We ran DFT-PBE on orthorhombic ordered In$_{0.75}$Ga$_{0.25}$ in Cmmm, no. 65 (pressure: 1 GPa) and found that its computed band gap is 0.00 eV.
We ran DFT-PBE on monoclinic LuTiO$_3$Cl in C2/m, no. 12 (under biaxial strain of -0.8% in the (010) plane) and found that its computed band gap is 3.08 eV.
We ran revTPSS on theta-TaN in P-6m2 and found that its computed band gap is 0.00 eV. When TaN (ε, hexagonal, P-62m) is measured, the band gap is 0 eV (a metal, no gap).
When trigonal ordered MoSe$_{1.5}$Te$_{0.5}$ in P3m1, no. 156 (-0.75% [0001] uniaxial strain) is calculated with GW (G₀W₀@PBE), the computed band gap is 0.90 eV. When MoSe1.5Te0.5 (alloy, P63/mmc) is measured, the optical gap is 1.42 eV (1 layer, photoluminescence peak).
When collapsed tetragonal Ca122 in I4/mmm, no. 139 (under biaxial strain of -0.8% in the (110) plane) is calculated with DFT-PBEsol, the computed band gap is 0.00 eV.
When tetragonal BaPbHf$_2$O$_6$ in P4/mmm, no. 123 is calculated with DFT-r2SCAN, the computed band gap is 3.74 eV.
When monoclinic Hf$_3$NbC$_2$N$_2$ in Cm, no. 8 (-3% [001] uniaxial strain) is calculated with DFT-PBE, the computed band gap is 0.00 eV.
When trigonal CdZrCSe in P3m1, no. 156 (-2% [0001] uniaxial strain) is calculated with DFT-HSE06, the computed band gap is 1.59 eV.